According to HSE06, Ti<sub>12</sub>PbSr<sub>7</sub>O<sub>32</sub> [No. 8] has a calculated band gap in the presence of spin-orbit coupling of 3.62 eV, a crystallographic density D<sub>x</sub> of 4.59 g/cm³ and a decomposition energy (negative if stable) of 29 meV atom⁻¹. Experiment gives NbTe2 (C2/m) a volume of 26.20 Å³/atom (diffraction). At the r²SCAN+D4 level, 1T-niobium ditelluride shows an atomic volume of 28 Å³ per atom. According to r²SCAN+rVV10, CuGd<sub>3</sub>O<sub>6</sub> [No. 206] has a maximum local magnetic moment of 6.82 μ_B, a net magnetization of 1.57 T and a min(E<sub>non</sub>-FM) − E<sub>FM</sub> of -29 meV per magnetic atom. According to r2SCAN, the (211) surface plane of SnCuPt<sub>6</sub> [No. 225] has a γ<sub>surf</sub> of 1.7 J/m2. According to r2SCAN, the (100) surface plane of Zn<sub>4</sub>Hg<sub>3</sub>Mg<sub>8</sub>CaS<sub>16</sub> [No. 119] has a γ<sub>surf</sub> of 0.5 J/m2. At the r2SCAN level, BaPdAs2 [Cmcm] shows an E<sub>form</sub> of -0.9 eV per atom. At the r²SCAN+rVV10 level, the (34-2) surface of P4S5 [P21/m] shows a γ<sub>surf</sub> of 0.2 J/m2. As measured, NbSb2 (C2/m) has a density of 8.22 g/cm³ (monoclinic). At the HSE06 level, niobium diantimonide (NbSb<sub>2</sub>) [No. 12] shows a crystallographic density D<sub>x</sub> of 8.33 g/cm³ and a decomposition energy (negative if stable) of -132 meV atom⁻¹. According to HSE06, Sn<sub>2</sub>Zn<sub>2</sub>As<sub>3</sub>P [No. 5] has a calculated direct band gap of 0.97 eV and a calculated band gap in the presence of spin-orbit coupling of 0.89 eV. According to r2SCAN, Ta5Mn3 [P4/mmm] has a net magnetic moment μ of 0.0 μB/atom. In experiments on Ba2SnO4 (I4/mmm), the density is 6.4 g/cm³ (nanostructure, experimental, nanocrystalline powder, hydrostatic in toluene). According to r²SCAN+rVV10, Ruddlesden-Popper barium orthostannate has a crystallographic density D<sub>x</sub> of 6.68 g/cm³, a decomposition energy (negative if stable) of -29 meV atom⁻¹ and a cohesive energy per atom of 5.46 eV per atom. According to r2SCAN, the (102) surface plane of CuZrSiAs [No. 129] has a work function of 4.2 eV. According to r2SCAN, the (10-11) surface plane of Sn<sub>2</sub>Ti<sub>5</sub>N<sub>3</sub> [No. 166] has a γ<sub>surf</sub> of 1.4 J/m2. At the G0W0@r²SCAN level, AuAsO<sub>4</sub> [No. 15] shows an offset of the lowest direct bandgap above the fundamental bandgap in one-shot GW before excitonic corrections of 0.05 eV. According to r²SCAN+rVV10, PtSr<sub>3</sub>Sb<sub>2</sub> [No. 62] has a net magnetic moment μ of 0.0 μB/atom. According to r²SCAN, with faces that a learned potential relaxed and DFT didn't, Cd<sub>3</sub>Hg [No. 194] has a nanoparticle formation energy ΔE<sub>f</sub> at a size of 5 nm, using slab models relaxed only with a machine-learned interatomic potential of 0.123 eV per atom.